r²SCAN+rVV10 predicts that o-lithium manganese(III) oxide has a volume of 9.0 Å³ per atom. Measurements on it find a volume of 9.24 Å³/atom (diffraction).
r2SCAN predicts that Nb2Fe3Ga (space group P63/mmc, No. 194) has a largest atomic moment of 2.41 μB, a magnetisation of 0.00 T, a size of the spin polarisation at Fermi level of 0.0 % and a lead of parallel spins over the best other order of -34 meV per magnetic atom.
r2SCAN gives Ca2CrWO6 (space group P21/c) a computed band gap of 0.00 eV.
r2SCAN predicts that PbPtCl6 (space group R-3m) has an electronic permittivity by r2SCAN of 4.75.
r²SCAN+rVV10 gives Th3ZrSb5 (space group P63/mcm, No. 193) a volume of 27.2 Å³ per atom.
r2SCAN gives Fe(SeO4)F (space group C2/c, No. 15) a density of 4.03 g/cm³, an energy above competing phases of -8 meV/atom and a cohesive energy of 4.04 eV/atom.
r2SCAN gives Nd2(O2)3 (space group P6/m, No. 175) (remark: 4f moments left out) a magnetic moment of 0.00 μB per atom.
r2SCAN predicts that Li3SmTl4 (space group Cmcm, No. 63) has a density of 8.99 g/cm³, an energy above competing phases of 22 meV/atom and a states at Fermi level of 0.40 per eV per atom.
r2SCAN predicts that CaNi3Cu2 (space group P6/mmm, No. 191) (remark: the magnetic order is undecided) has a largest atomic moment of 0.23 μB, a magnetisation of 0.08 T, a size of the spin polarisation at Fermi level of 43 % and a lead of parallel spins over the best other order of 0.0 meV per magnetic atom.
PBE gives Li13Mg2Si3 (space group P6/mmm, No. 191) a volume of 15.8 Å³ per atom.
r2SCAN predicts that CsPtBi (space group P21/m) (no spin) has a volume of 36.6 Å³ per atom.
r2SCAN predicts that NaTcO(PO4) (space group Pna21) has a magnetic moment of 0.00 μB per atom.
r²SCAN+rVV10 predicts that CrAsTe3 (space group P21/m, No. 11) has a magnetic moment of 0.00 μB per atom.
r²SCAN+DMFT on the frontier bands at 600 K, paramagnetic gives dirubidium tetrachlorochromate (space group Cmce, No. 64) (bands: r2scan, kelvin: 600) a paramagnet's gap by DMFT on the frontier bands of 2.8 eV and a paramagnet's lasting local moment along one axis by DMFT on the frontier bands of 4 μB.
r²SCAN+U gives MnTiF6 (space group Fm-3m) a density of 2.87 g/cm³ and an energy above competing phases of -62 meV/atom. Experimentally, MnTiF6 (VF3 type, R-3c) has a density of 3.09 g/cm³ (powder, X-ray density).
HSE06 gives CuAuCl4 (space group P2/c, No. 13) a computed least direct gap of 1.09 eV.
DD-r²SCANH with spin-orbit coupling gives ZnBeSi2O6 (space group C222, No. 21) a computed band gap of 8.42 eV.
r²SCAN+rVV10 predicts that CsAgCoTe2 (space group Cccm, No. 66) has a largest atomic moment of 2.21 μB, a magnetisation of 0.00 T and a lead of parallel spins over the best other order of -178 meV per magnetic atom.
r2SCAN gives NiPtAl3 (space group P21/m, No. 11) a formation energy of -0.84 eV per atom.
r²SCAN+rVV10 gives potassium trichlorocuprate(I) (space group Pnma, No. 62) an energy to give off Cl2 of 2.58 eV per molecule and a mass that the first step gives off as Cl2 of 14.3 %.
r²SCAN+U gives K2Ra2V3F12 (space group P3m1) a volume of 15.3 Å³ per atom.
r²SCAN+U gives Co3MnO6 (space group R3) a volume of 9.4 Å³ per atom.
optB86b-vdW predicts that cesium hexabromopalladate (space group P-3m1, No. 164) has a formation energy of -1.03 eV per atom.
PBE gives LaZn2Al (space group Cmcm) a magnetic moment of 0.00 μB per atom.
optB86b-vdW gives IrSBr (space group Pmmn, No. 59) a density of 7.60 g/cm³ and an energy above competing phases of 25 meV/atom.
r²SCAN+rVV10 gives SrPdCl6 (space group C2/c, No. 15) a magnetic moment of 0.00 μB per atom.
r²SCAN+U+rVV10 predicts that Ag2MoCl4 (space group P4/mcc, No. 124) has a volume of 24.2 Å³ per atom.
r²SCAN+rVV10 predicts that MnCl3 (space group R-3c) has a formation energy of -1.34 eV per atom.
PBE predicts that lithium metaaluminate (space group P63mc, No. 186) has a density of 3.27 g/cm³, an energy above competing phases of 57 meV/atom and a cohesive energy of 5.49 eV/atom. In the lab, LiAlO2 (γ, P41212) shows a density of 2.55 g/cm³.
r²SCAN+U predicts that Co3Fe6Ga3O16 (space group R3m, No. 160) has a formation energy of -1.73 eV per atom.
rev-vdW-DF2 gives PdS6Br2 (space group P-1, No. 2) a volume of 23.6 Å³ per atom.
PBE gives Ta5B2P (space group I4/mcm) a density of 14.39 g/cm³, an energy above competing phases of -37 meV/atom, a cohesive energy of 7.84 eV/atom and a states at Fermi level of 0.19 per eV per atom.